r²SCAN predicts that SrH (space group P-3m1) has a volume of 26.0 Å³ per atom.
HSE predicts that LiCuF₄ (lithium copper fluoride) (space group Cmmm) has a volume of 10.8 Å³ per atom.
r²SCAN gives CaRhBN (space group P4/nmm) a volume of 13.0 Å³ per atom.
r²SCAN gives Al₃Si₅P₂ (space group I4̄m2) a volume of 20.9 Å³ per atom.
GGA-PBEsol predicts that Y₂GeSbS₂ (space group P4̄m2) has a volume of 21.4 Å³ per atom.
r²SCAN predicts that TaO₂Cl (space group Cmcm) has a volume of 18.6 Å³ per atom.
r²SCAN predicts that Th₂Si(P₂O₇)₃ (space group P1̄) (no spin) has a volume of 14.3 Å³ per atom.
r²SCAN predicts that Ga₂Si₄O₁₁ (space group P1̄) has a volume of 11.2 Å³ per atom.
GGA-PBEsol predicts that Sc₂SCl₂ (space group P3̄m1) has a volume of 21.2 Å³ per atom.
DFT-LDA predicts that SrSb (space group Fm-3m) has a volume of 34.9 Å³ per atom.
r²SCAN predicts that Li2RhSi (space group F-43m) has a volume of 12.2 Å³ per atom.
r²SCAN gives the Cs-Rb-Au compound CsRbAu (space group C2/m) a volume of 56.4 Å³ per atom.
r²SCAN gives AcGa2H (space group P3m1) a volume of 19.6 Å³ per atom.
r²SCAN predicts that Ca₂NiIrN₂ (calcium nickel iridium nitride) (space group Pmmm) has a volume of 15.6 Å³ per atom.
r²SCAN predicts that Li₂Pt₃B (lithium platinum boride) (space group P4₃32) has a volume of 13.0 Å³ per atom. Experiment gives it a volume of 12.84 Å³/atom (diffraction).
r²SCAN predicts that NbMoO₅(OH) (space group Pc) has a volume of 12.2 Å³ per atom.
r²SCAN gives Ti3Mo2Ga3H (space group C2/m) a volume of 13.9 Å³ per atom.
r²SCAN predicts that BaSrHf₂O₆ (barium strontium hafnium oxide) (space group Imm2) has a volume of 14.2 Å³ per atom.
r²SCAN gives the Th-Tc-Al compound Th₂Tc₃Al (space group P6₃/mmc) a volume of 19.5 Å³ per atom.
r2SCAN+rVV10 gives ZnCl₂ (zinc chloride) (space group P3₁21) a volume of 24.1 Å³ per atom. Experimentally, ZnCl2 (P21/c) has a volume of 25.10 Å³/atom (diffraction).
r²SCAN gives the Zr-Ni-Pt compound ZrNiPt₂ (space group P4/mmm) a volume of 15.2 Å³ per atom.
r2SCAN+rVV10 gives CuBe3 (space group Fm-3m) a volume of 8.7 Å³ per atom.
r2SCAN+rVV10 predicts that Ti₆C₃O₄ (space group C2/m) has a volume of 10.2 Å³ per atom.
r2SCAN+rVV10 gives Mg₅SiSb₂ (space group R3̄m) a volume of 24.1 Å³ per atom.
r²SCAN predicts that K₂SbO(PO₄) (space group P4/nmm) has a volume of 16.9 Å³ per atom.
r²SCAN gives Hf₂PoO₆ (space group P3̄1m) a volume of 13.4 Å³ per atom.
r²SCAN predicts that the Sr-In-Ga compound SrInGa (space group P6₃/mmc) has a volume of 29.2 Å³ per atom.
GGA-PBE gives Fe₂BeSi (iron beryllium silicide) (space group Fm3̄m) a volume of 9.8 Å³ per atom.
r2SCAN+rVV10 gives rock salt RbI a volume of 48.7 Å³ per atom. Experimentally, RbI (Fm-3m) has a volume of 49.21 Å³/atom (diffraction).
r²SCAN predicts that CdPtO₃ (cadmium platinum oxide) (space group Cmcm) has a volume of 11.3 Å³ per atom.
GGA-PBEsol gives Na2PdZnH6 (space group Fm-3m) a volume of 9.4 Å³ per atom.
r2SCAN+rVV10 predicts that Ra₂NiCl₆ (radium nickel chloride) (space group Fm3̄m) has a volume of 25.1 Å³ per atom.